HSE06@PBE predicts that Mo2SSe2Te (P3m1, trigonal) (biaxially strained by +1.5% in the (0001) plane, cell otherwise fixed) has a calculated direct gap Eg,dir of 1.855 eV.
HSE06@PBE predicts that CaBe2As2 (P-3m1, trigonal) has a calculated bandgap energy of 1.29 eV.
DFT (PBEsol) gives MnFe2Co4Ni5 (Pmmm) (+3.6% uniaxial strain along [001], other dimensions held) a mean density of states in a window of roughly ±0.4 eV centred on EF of 1.048 states/eV per atom, a spin polarization ratio near the Fermi energy of -27.87 %, a largest atomic spin magnetic moment of 2.736 μB and a tension-positive uniaxial stress of 8.841 GPa.
DFT (PBEsol) predicts that AgNi (P3m1, trigonal) (constrained to the AgCu lattice) has a magnetic moment of 0.27 μB/atom.
DFT (PBEsol) gives Ti2Ru4IrAl3 (P4mm, tetragonal) a lattice parameter a of 3.019 angstrom, a cell parameter along the c axis of 14.98 angstrom, a crystal density of 9.400 g/cm3 and a mean nearest-neighbour distance of 2.590 angstrom.
r2SCAN+rVV10 gives 2H-WS2 (P63/mmc) (+1.5% biaxial strain in the (0001) plane) (remark: without LO-TO splitting) an ω_max(Γ) of 435 cm^-1. Experiment gives unstrained WS2 (P63/mmc) a highest zone-centre phonon of 438.3 cm⁻¹ (powder, 300 K, infrared reflectance).
PW91 predicts that Au5Sb (R32, rhombohedral) (remark: without LO-TO splitting) has an ω_max(Γ) of 144 cm^-1.
revPBE gives TiCrCN (P4/mmm, tetragonal) (remark: not the ground state) a mean density of states in a window of roughly ±0.2 eV centred on EF of 0.552 states/eV per atom, a Fermi velocity averaged over the Fermi surface of 3.030 10⁵ m/s, a spin polarization ratio near the Fermi energy of 54.05 % and a largest atomic spin magnetic moment of 2.140 μB.